Calculated properties

| Formula | Space group | System | experiment | Theory | Remark | Result |
|---|---|---|---|---|---|---|
| AlGa₃N₇Sc₃ | Cm | - | - | r²SCAN | - | hole conductivity effective mass (directional harmonic mean) 0.475 mₑ |
| As₃BiSe₃Te₃ | - | ultrathin sheet, cell parameters taken from BiSb₃Se₃Te₃ | - | PBEsol | doubtful: the gap is so narrow that the bands may be inverted | hole conductivity effective mass (directional harmonic mean) 0.540 mₑ |
| antimony sulfide iodide | Pnma | +3% [010]/[100] shear strain | - | r2SCAN+rVV10 | - | hole conductivity effective mass (directional harmonic mean) 0.491 mₑ |
| hafnium titanate | C2/m | (001) plane strained biaxially by +0.8% | - | PBEsol | doubtful | hole conductivity effective mass (directional harmonic mean) 1.880 mₑ |
| GaInO₆Sc₂ | P3̄m1 | (0001) biaxial strain, ε∥ = +1.6%, ε⊥ = 0 | - | rev-vdW-DF2 | - | hole conductivity effective mass (directional harmonic mean) 0.650 mₑ |
| In4Ga4SSe7 | Pm | +2.4% uniaxial strain along [010] | - | PBE+D3(BJ) | doubtful: the gap is so narrow that the bands may be inverted | hole conductivity effective mass (directional harmonic mean) 0.119 mₑ |
| Mg₅STe₄ | R3m | - | - | PBE | - | hole conductivity effective mass (directional harmonic mean) 0.479 mₑ |
| AlN₃ScY | Imm2 | external pressure of 12 GPa | - | SCAN | - | hole conductivity effective mass (directional harmonic mean) 0.433 mₑ |
| Mo₂S₃Se | - | ultrathin sheet, in-plane strain: +1%, biaxial | - | PBE | - | hole conductivity effective mass (directional harmonic mean) 2.695 mₑ; strain energy 2.517 meV atom⁻¹; average in-plane stress (tensile positive) 1.493 N/m |
| AlB₇N₈ | Cmm2 | -0.5% strain applied along the [100] axis | - | PBE+D3(BJ) | - | hole conductivity effective mass (directional harmonic mean) 1.293 mₑ; strain energy 0.542 meV atom⁻¹; σ_uniaxial (tensile > 0) -3.489 GPa |
| HfO₈Zr₃ | P4̄m2 | (001) plane strained biaxially by -0.8% | - | PBEsol+SOC | doubtful | hole conductivity effective mass (directional harmonic mean) 1.211 mₑ |
| SSe₃Sn₄ | Pm | - | - | rev-vdW-DF2 | - | hole conductivity effective mass (directional harmonic mean) 0.305 mₑ |
| F₈GeSn | C2/m | - | - | LDA | - | hole conductivity effective mass (directional harmonic mean) 3.100 mₑ |
| 21R-silicon carbide | - | (0001) biaxial strain, ε∥ = +3.6%, ε⊥ = 0 | unstrained SiC (alpha, wurtzite, P63mc): hole mass = 1 m_e (300 K) | PBE | - | hole conductivity effective mass (directional harmonic mean) 0.503 mₑ; strain energy 45.58 meV atom⁻¹; average in-plane stress (tensile positive) 17.91 GPa |
| lanthanum disilicate | P2₁/m | (001) plane strained biaxially by +1% | - | PBEsol | - | hole conductivity effective mass (directional harmonic mean) 1.923 mₑ; strain energy 1.624 meV atom⁻¹; average in-plane stress (tensile positive) 1.784 GPa |
| delafossite CuAlO2 | R-3m | -0.8% biaxial strain in the (0001) plane | unstrained CuAlO2 (delafossite 3R, R-3m): hole mass = 0.6 m_e (single crystal, in the basal plane, 300 K, ARPES) | PBEsol | doubtful | hole conductivity effective mass (directional harmonic mean) 2.036 mₑ |